{"formula": "BP", "sg": "P63/mmc", "case": "-0.75% biaxial strain in the (0001) plane", "xc": "r2SCAN+rVV10", "volume [Å^3/atom]": 17.2, "expt.": "unstrained BP (F-43m): volume = 11.68 Å³/atom (diffraction)"}
{"formula": "CaF2-type Al2Pt", "case": "+2% uniaxial strain along [111], other dimensions held", "xc": "MACE-MPA-0 (machine-learned potential)", "energy relative to the unstrained structure [meV atom⁻¹]": 3.680, "σ (uniaxial, tension positive) [GPa]": 3.312}
{"formula": "F6InSb", "sg": "R-3, No. 148", "xc": "sX-LDA", "theoretical E_gap [eV]": 4.30}
{"formula": "TiVO4", "sg": "Pmc21", "case": "+1.5% biaxial strain in the (001) plane, other dimensions held", "xc": "BLYP", "net magnetization [μB per atom]": 0.17}
{"formula": "IrO6Sc3", "sg": "R-3, No. 148", "xc": "B3PW91", "theoretical direct gap Eg,dir [eV]": 4.095}
{"formula": "Al3Pt5", "sg": "Pbam, No. 55", "xc": "DFT (PBEsol)", "θD from the mean sound velocity [K]": 304.7}
{"formula": "wolframite NiO4W", "case": "+2% biaxial strain in the (010) plane", "xc": "LDA+U", "maximum atom-resolved spin moment [μB]": 1.777, "expt.": "NiO4W (P2/c): ordered moment = 2.25 μB (for Ni, by neutron diffraction, on a single crystal)"}
{"formula": "Hf2NbSn", "sg": "Cmcm, No. 63", "xc": "DFT (PBEsol)", "bulk modulus B [GPa]": 134}